rock-salt lithium fluoride by r²SCAN+SOC => cell volume per atom 7.9 Å³/atom; vs measured: volume 8.17 Å³/atom (diffraction)
AgAl (#194) by DFT-PBEsol => cell volume per atom 16.2 Å³/atom; vs measured: AgAl (R-3m): volume 17.18 Å³/atom (diffraction)
PbSSeSn (#25), under biaxial strain of -0.75% in the (001) plane by PET-OMat-S (machine-learned potential) => cell volume per atom 28.0 Å³/atom
orthorhombic tridymite (silica) (#20), under biaxial strain of -2% in the (001) plane by non-SCC DFTB (tight binding) => cell volume per atom 13.4 Å³/atom; vs measured: unstrained SiO2 (C2221): volume 15.08 Å³/atom (diffraction)
BiSr (#63), pressure: 6 GPa by DFT-PBEsol => cell volume per atom 31.1 Å³/atom
Cd$_{3}$O$_{10}$Se$_{3}$ (#4) by DFT-PBEsol => cell volume per atom 14.3 Å³/atom; vs measured: volume 14.24 Å³/atom (293 K, diffraction)
ordered Sn$_{0.5}$Ge$_{0.25}$Si$_{0.25}$N (#26) by PET-OMat-S (machine-learned potential) => cell volume per atom 13.7 Å³/atom
Mo$_{2}$Si$_{6}$W (#21), under biaxial strain of +1% in the (010) plane by DFT-PBEsol => cell volume per atom 13.5 Å³/atom
CoCu$_{3}$ (#123) by PET-OMat-S (machine-learned potential) => cell volume per atom 11.6 Å³/atom
Ba3Y2O6 (I4/mmm) by MACE-MPA-0 (machine-learned potential) => cell volume per atom 19.4 Å³/atom
HfO$_{5}$W (#6) by DFT-PBE => cell volume per atom 13.8 Å³/atom
strontium zirconate (#99) by DFT-PBEsol => cell volume per atom 14.2 Å³/atom; vs measured: SrZrO3 (Pnma): volume 13.79 Å³/atom (diffraction)